## tetragonal AlNbRu2 (P4/mmm)
MACE-MPA-0 (machine-learned potential) results
remark: without LO-TO splitting
highest phonon wavenumber at q = 0 (without LO–TO splitting): 350 cm-1

## 2H delafossite AgInO2
PET-OMAD-S (machine-learned potential) results
remark: without LO-TO splitting
highest phonon wavenumber at q = 0 (without LO–TO splitting): 639 cm-1
measured: AgInO2 (3-layer polytype, R-3m): highest zone-centre phonon 614 cm⁻¹ (powder, Raman)

## α-NbPd3
GGA-PBEsol results
remark: without LO-TO splitting
highest phonon wavenumber at q = 0 (without LO–TO splitting): 210 cm-1

## TiWGe (R3m)
MACE-MPA-0 (machine-learned potential) results
remark: doubtful: it relaxed to a cell whose proportions differ from the given one's by over 8%; without LO-TO splitting
highest phonon wavenumber at q = 0 (without LO–TO splitting): 251 cm-1

## rock-salt SrS
GGA-PBE results
remark: without LO-TO splitting
highest phonon wavenumber at q = 0 (without LO–TO splitting): 173 cm-1
measured: zone-centre TO phonon 194 cm⁻¹ (NaCl type)

## B2 TiRu (Pm-3m), +3% biaxial strain in the (110) plane, other dimensions held
PET-OMat-S (machine-learned potential) results
remark: without LO-TO splitting
highest phonon wavenumber at q = 0 (without LO–TO splitting): 187 cm-1

## orthorhombic GaAlPSb (Pmm2)
TPSS results
remark: without LO-TO splitting
highest phonon wavenumber at q = 0 (without LO–TO splitting): 386 cm-1

## rhombohedral VWCP (R3m)
PET-MAD-S 1.6 (machine-learned potential) results
remark: without LO-TO splitting
highest phonon wavenumber at q = 0 (without LO–TO splitting): 654 cm-1

## hexagonal NbCu (P63/mmc)
vdW-DF2 results
remark: without LO-TO splitting
highest phonon wavenumber at q = 0 (without LO–TO splitting): 291 cm-1

## cubic CuSe2
PET-OMAD-S (machine-learned potential) results
remark: without LO-TO splitting
highest phonon wavenumber at q = 0 (without LO–TO splitting): 243 cm-1

## tetragonal LiCd2P2 (I4/mmm)
MACE-MPA-0 (machine-learned potential) results
remark: without LO-TO splitting
highest phonon wavenumber at q = 0 (without LO–TO splitting): 294 cm-1

## 3R-CuRhO2
GGA-PBEsol results
remark: without LO-TO splitting
highest phonon wavenumber at q = 0 (without LO–TO splitting): 691 cm-1